Formula & Symmetry & System & experiment & Functional & Remark & Result \\
\hline
(11$\bar{2}$0)-oriented In$_2$CS surface & No. 160 & 3.8 Å film & - & DFT-PBE & - & electron affinity χ 4.2 eV \\
Mo$_2$CoPtSi$_8$ & No. 10 & - & - & DFT-r2SCAN & - & density of electronic states g(E) within roughly 0.4 eV on either side of the Fermi level 0.287 states/eV per atom \\
BiSbSe2Te & R3m & sheet, 2 layers & bulk BiSbSe2Te (phase not stated): band gap 0.3 eV (single crystal, approximate, bulk gap of topological insulator) & SCAN & - & computed E$_g$ 0.7 eV \\
CdZnTe2 & R3m & - & - & DFT-PBE & - & computed largest energy gap near the Fermi level 0.623 eV; computed highest occupied to lowest unoccupied eigenvalue gap 0.623 eV \\
LiNiP$_2$O$_7$ & No. 5 & V$_{\mathrm{O}}^{0}$ defect (site 4 of 4), 33-atom cell & - & DFT-r2SCAN & - & mean outward displacement of first-shell atoms from the defect site 0.879 Å; max. displacement of host atoms 0.917 Å \\
(11$\bar{2}$0)-oriented TaNbC surface & No. 156 & 6.2 Å film & - & DFT-PBEsol & - & mean nearest-neighbour distance 2.103 Å; film thickness measured between the outermost atomic centers 4.538 Å; smallest interatomic separation 2.071 Å \\
Mg$_3$Zn$_3$S$_5$Se & No. 156 & Hg$_{\mathrm{Zn}}$ defect (site 3 of 3), 1 in 9 & - & DFT-PBEsol & - & energy of substitution 1.2 eV \\
(100)-oriented Li$_2$Mg surface & No. 63 & 12.2 Å film & - & BLYP & - & surface energy σ 0.5 J m⁻² \\
ordered Mg$_{0.5}$Zn$_{0.5}$Al$_2$O$_4$ & No. 216 & - & - & DFT-PBEsol & doubtful & hole effective mass (harmonic mean over directions) 1.066 mₑ \\
NaCdP & P63mc & Li substituting for Cd, 1 in 8 & - & DFT-PBEsol & doubtful & total spin moment per cell 0.145 μ_B; maximum local spin moment 0.016 μ_B \\
ScAl$_2$GaO$_6$ & No. 146 & - & - & SevenNet-0 (machine-learned potential) & - & c$_{44}$ 89.30 GPa; ω$_{max}$(Γ) of the simulation cell 670.6 cm⁻¹; energy relative to the composition-weighted average of Al$_3$GaO$_6$ and Sc$_3$GaO$_6$ in their R3 forms 29.85 meV atom⁻¹; isotropic Poisson ratio (VRH) 0.300; isotropic aggregate V$_P$ 8.611 km s⁻¹; polycrystalline shear wave velocity 4.602 km s⁻¹ \\
α-tungsten & - & - & volume 15.85 Å³/atom (diffraction) & DFT (LDA) & - & cell volume per atom 15 Å3/atom \\
ordered ZnS$_{0.5}$Te$_{0.5}$ & No. 160 & P$_{\mathrm{S}}$ defect, 1 in 7 & - & DFT-r2SCAN & doubtful: it includes the strain energy of another functional's geometry & energy of substitution 1.6 eV \\
ordered TiGe$_{0.5}$Si$_{1.5}$ & No. 21 & - & - & DFT-PBEsol & - & cell length a 8.271 Å; b 8.564 Å; length of lattice vector c 4.815 Å \\
wurtzite GaAs & P63mc & (11-20) surface, 4.1 Å film & GaAs (zinc-blende, F-43m): surface energy 0.86 J/m² ((110) face) & PBE+D3(BJ) & doubtful: it includes the strain energy of another functional's geometry & surface energy σ 0.7 J m⁻² \\
ordered GaSe$_{0.625}$S$_{0.375}$ & - & ultrathin sheet & - & r2SCAN+D3(BJ) & doubtful & electron affinity χ 3.6 eV \\